Computed values

According to RPBE, a (110) slab of RhCuAl2 (P4/mmm) (film thickness 4.2 Å) has an E_vac − EF of 4.49 eV.
At the DFT-PBEsol level, a (101) film of RuNiSi4 (slab thickness ca. 13 Å, Miller indices {111} in the underlying cubic lattice, Ge substitution at the outermost Si positions) shows an E_vac − EF of 4.53 eV.
At the DFT-PBE level, a (100) slab of CeNi2SiGe (I4mm) (film thickness 8.2 Å) shows an E_vac − EF of 3.90 eV.
At the DFT-PBEsol level, a (100) slab of HfTiN (Cmmm) (film thickness 10.4 Å) shows an E_vac − EF of 3.64 eV.
According to WC, a (100) slab of SrPd2As2 (P4/nmm) (film thickness 9.0 Å) has an E_vac − EF of 3.80 eV.
At the DFT-PBE level, a (110) slab of CsCl-type nickel monoaluminide (film thickness 8.1 Å) shows an E_vac − EF of 4.55 eV. Experimentally, the (110) surface of NiAl (Pm-3m) has a work function of 4.81 eV (CsCl structure (B2), (110) face, photoemission low-energy cutoff).
At the DFT-PBEsol level, a (110) slab of rock-salt tantalum carbide (film thickness 11.0 Å) shows an E_vac − EF of 4.16 eV. In the lab, TaC (Fm-3m) shows a work function of 3.8 eV.
At the RPBE level, a (100) slab of CaMnSi (P4/nmm) (film thickness 3.9 Å) shows an E_vac − EF of 1.69 eV.